Simulation summary

| formula | symmetry | system | theory | remark | result | measured |
|---|---|---|---|---|---|---|
| tetragonal ordered BaTe0.5Se0.5 | P4/mmm, No. 123 | - | LDA | - | B_0 39 GPa | - |
| cubic TaC | - | - | SCAN | - | atomic volume 11.0 Å³/atom | volume = 11.04 Å³/atom (diffraction) |
| L10 PtZn | - | - | r2SCAN | - | phonon-limited in-plane resistivity ρ_ab at 300 K 3.699 uOhm cm; ρ_ph(300 K) along c 2.493 uOhm cm; e-ph coupling constant 0.160; mean free path of electrons at 300 K 36.39 nm | - |
| tetragonal TiTaMoAl | P4mm, No. 99 | - | PBEsol | - | resistivity–mean free path product in the basal plane 22.34 10⁻¹⁶ Ω m²; Poisson's ratio (Hill) 0.298; longitudinal sound speed in the polycrystalline material 5.490 km/s; shear sound speed (polycrystalline) 2.944 km/s; θ_D from the mean sound velocity 388.0 K | - |
| C40 VSi2 | - | - | LDA | - | electronic density of states near the Fermi level (within about 0.2 eV) 0.574 states/eV per atom | - |
| LiCuGa2Te4 | I-4 | - | LDA | - | B_0 47 GPa | - |
| CaRh2Si2 | I4/mmm | - | WC | - | electronic density of states near the Fermi level (within about 0.2 eV) 0.314 states/eV per atom | - |
| rock salt CaS | - | - | r2SCAN | - | atomic volume 23.2 Å³/atom | volume = 23.03 Å³/atom (diffraction) |
| tetragonal BeZnS2 | P-4m2, No. 115 | +1% axial strain along [100] at fixed cross-section | PBEsol | - | hole conductivity effective mass (directional harmonic mean) 0.433 m_e; strain energy 0.528 meV atom⁻¹; axial stress under uniaxial loading (tensile positive) 1.526 GPa | - |
| cubic LuZnSn | F-43m, No. 216 | - | PET-OMAD-S (machine-learned potential) | - | B_0 64 GPa | - |
| trigonal PdTe2 | P-3m1, No. 164 | +1.2% (0001) biaxial strain | PBE | - | lowest Γ-point phonon frequency excluding acoustic modes (imaginary reported as negative) 73.84 cm^-1 | - |
| omega-phase Ti | - | -0.5% strain applied along the [1-100] axis | PBEsol | - | atomic volume 16.4 Å³/atom | unstrained Ti (P63/mmc): volume = 17.66 Å³/atom (diffraction) |
| Ni3Pb2Se2 shandite | - | - | LDA (VWN) | - | electronic density of states near the Fermi level (within about 0.2 eV) 0.613 states/eV per atom | - |
| orthorhombic Li5Mg3 | Cmmm, No. 65 | - | PBEsol | doubtful: the cell and its end members may not have kept one structure | alloy formation energy referenced to the P63/mmc phases of magnesium and lithium -43.39 meV atom⁻¹ | - |
| rock salt MgS | Fm-3m, No. 225 | - | PBE | - | Poisson's ratio (Hill) 0.216; longitudinal sound speed in the polycrystalline material 7.397 km/s; shear sound speed (polycrystalline) 4.453 km/s; θ_D from the mean sound velocity 560.8 K | - |
| rhombohedral GeC | R-3m, No. 166 | +2% strain applied along the [1-100] axis | PET-MAD-S 1.6 (machine-learned potential) | - | strain energy 5.126 meV atom⁻¹; axial stress under uniaxial loading (tensile positive) 6.517 GPa | - |